Calculated properties

[GGA-PBEsol] chalcopyrite cadmium tin arsenide: mean atomic volume = 28.0 Å3/atom
[MACE-MPA-0+D3(BJ) (machine-learned potential)] ScCuS2 in R-3m: mean atomic volume = 21.1 Å3/atom [measured: ScCuS2 (P3m1): volume = 18.40 Å³/atom (diffraction)]
[PET-OMat-S (machine-learned potential)] Cs3NbSe2Te2 in Fmm2: mean atomic volume = 47.3 Å3/atom
[HSE06] K3FeO4 in I4/mmm: mean atomic volume = 17.9 Å3/atom [measured: K3FeO4 (Pnma): volume = 17.15 Å³/atom (diffraction)]
[GGA-PBEsol] Li2PdAl in F-43m: mean atomic volume = 13.8 Å3/atom [measured: volume = 13.72 Å³/atom (diffraction)]
[PET-MAD-S 1.6+D3(BJ) (machine-learned potential)] C4H5N2O3P in P2_1/c, under 1 GPa pressure: mean atomic volume = 9.5 Å3/atom [measured: C4H5N2O3P (P21/c) at ambient pressure: volume = 10.90 Å³/atom (293 K, diffraction)]
[rSCAN] Cs2CdClI3 in Immm: mean atomic volume = 44.1 Å3/atom
[GFN1-xTB (tight binding)] VRh8 in I4/mmm: mean atomic volume = 13.4 Å3/atom
[MACE-MPA-0 (machine-learned potential)] ScPt2Zn2 in P4/mmm: mean atomic volume = 17.1 Å3/atom
[r²SCAN] CaOF in C2/m, +2.4% biaxial strain in the (001) plane: mean atomic volume = 13.4 Å3/atom
[r²SCAN] Co5PdCu2 in R3m: mean atomic volume = 11.6 Å3/atom
[r²SCAN] ordered Mg0.5Zn0.5HfPt2 in R-3m, +2.4% uniaxial deformation along [0001]: mean atomic volume = 16.7 Å3/atom
[r²SCAN] ZnSnS3 in R-3: mean atomic volume = 22.1 Å3/atom
[GGA-PBEsol] BaYMn4P4 in P4/mmm, under 3 GPa pressure: mean atomic volume = 15.5 Å3/atom
[r²SCAN] Ta3W in Immm: mean atomic volume = 17.4 Å3/atom
[rVV10] HfBi in P63/mmc: mean atomic volume = 27.5 Å3/atom
[GGA-PBEsol] InGaCdO4 in R3m: mean atomic volume = 12.7 Å3/atom
[MACE-MPA-0 (machine-learned potential)] La3Ni2N3P2 in I4/mmm: mean atomic volume = 15.6 Å3/atom
[r2SCAN+D3(BJ)] BrI in Cmcm, started as Cmcm: mean atomic volume = 37.4 Å3/atom
[PET-OMAD-S (machine-learned potential)] ordered Ta1.5Nb0.5Mo in P4/mmm: mean atomic volume = 16.7 Å3/atom
[HISS] MnCo2Ga3 in P4/mmm (remark: doubtful): mean atomic volume = 14.4 Å3/atom
[GGA-PBEsol] W5Te8 in C2/m, -1.5% uniaxial deformation along [001]: mean atomic volume = 23.0 Å3/atom
[r²SCAN] W2NbGe2 in P4/mbm: mean atomic volume = 15.8 Å3/atom
[r²SCAN] Hf3Ru4Zn in R-3m, +2% isotropic strain within the (0001) plane: mean atomic volume = 16.3 Å3/atom